Computed values

formula  space group  case  measured  theory  remark  VBM depth below vacuum [eV]
MgCd3O4  Amm2  (010) surface, 8.7 Å film  -  PBE+D3(BJ)  -  5.29
Rb4HCl3  P4/mmm  (110) facet, 6.5-Å-thick slab  -  DFT (PBEsol)  -  3.96
Y2ScInN4  R3m  (11-20) facet, 8.4-Å-thick slab  -  DFT (PBEsol)  -  3.37
Bi2Sb2SeTe5  -  neutral tellurium vacancy (next to 2 Bi and 1 Sb) in a sheet, supercell size: 20 atoms  -  r2SCAN+rVV10  doubtful  4.87
CdCl2  R-3m  sheet, 3 layers  -  revPBE+D3(BJ)  -  7.98
tetragonal rutile SnO2  -  (001) facet, 6.4-Å-thick slab  SnO2 (P42/mnm): ionisation energy = 7.9 eV  DFT-LDA  -  7.09
SnSb2S2Te2  R3m  two-dimensional structure, 2 monolayers  -  hybrid DFT (HSE06)  doubtful: the step to a band edge, which was taken from another method's bands, may not hold here  5.38
rock salt MgS  Fm-3m  (001) facet, 7.8-Å-thick slab  -  PW91  -  5.63
InGaN2  Cm  (010) facet, 6.7-Å-thick slab  -  SCAN  -  5.71
CsGaS2-mC16  -  (001) facet, 5.5-Å-thick slab  -  DFT (PBE)  -  4.97
Sb2SeTe2  R3m  two-dimensional structure, 3 monolayers  -  DFT-LDA  doubtful  5.52
GeTiO4  Cmmm  (100) facet, 9.6-Å-thick slab  -  DFT-LDA  -  7.78
alpha-GeSe  Pnma  two-dimensional structure, layer count 1  GeSe (orthorhombic (GeS-type, Pnma)): ionisation energy = 5.47 eV (photoemission)  DFT-LDA  -  4.38
SnGeSb2Te5  Cm  (010) facet, 12.4-Å-thick slab  -  DFT (r2SCAN)  -  4.65
GaAlN2  P3m1  (11-20) facet, 9.5-Å-thick slab  -  PBEsol+D3(BJ)  -  5.89
In6Se5S  Cm  two-dimensional structure, 2 monolayers  -  DFT-LDA  doubtful  5.77
GeSiCSn  P3m1  (11-20) facet, 7.4-Å-thick slab  -  DFT (PBEsol)  -  4.60
Bi2Te3  R-3m  two-dimensional structure, 2 monolayers  Bi2Te3 (R-3m): ionisation energy = 5.3 eV (photoemission threshold)  PBE+D3(BJ)  -  4.97
Ga2AlP3  Imm2  (010) facet, 5.8-Å-thick slab  -  PBE+D3(BJ)  -  5.58
Na5Cl3I2  C2/m  (100) facet, 12.3-Å-thick slab  -  DFT (PBE)  -  6.67
As  -  (11-20)-oriented film, about 10 Å thick, with antimony in place of the outermost arsenic  -  r2SCAN+rVV10  -  4.04
HfZrO4  P21/m  (001) surface, 7.1 Å film  -  DFT (PBEsol)  doubtful: the cells may differ in a second way, such as a distortion that only some of them made, so their differences needn't come from the stated change  5.88
LiInF4  Pbcn  (010) facet, 5.9-Å-thick slab  -  PBEsol+D3  -  9.15
Ge2SSe  -  two-dimensional structure  -  DFT (PBE)  -  4.29
GeBiSbTe4  -  neutral tellurium vacancy (next to 3 Bi and 3 Ge) in a sheet, supercell size: 28 atoms  -  DFT (PBE)  doubtful  5.08
rhombohedral BiI3  -  two-dimensional structure, layer count 1  BiI3 (R-3): ionisation energy = 6 eV (film, ultraviolet photoelectron spectroscopy)  DFT-LDA  -  6.67
HfPtSe4  -  two-dimensional structure  -  DFT (PBE)  -  5.51
GeSiO4  Cmmm  (010) surface, 15.3 Å film  -  PBE0@PBE  -  9.43
In2SbI  P63mc  two-dimensional structure, 3 monolayers  -  r2SCAN+D3(BJ)  doubtful  3.82
wurtzite InAs  -  (10-10) facet, 3.7-Å-thick slab  InAs (F-43m): ionisation energy = 5.42 eV  DFT (PBEsol)  -  5.08
GeSi5  Imm2  (100) facet, 7.8-Å-thick slab passivated with hydrogen  -  hybrid DFT (HSE06)  doubtful: the k-mesh, or the interpolation on it, may be too coarse  5.17
CaV2O6  C2/m  (110) facet, 3.4-Å-thick slab  -  DFT (PBEsol)  -  7.15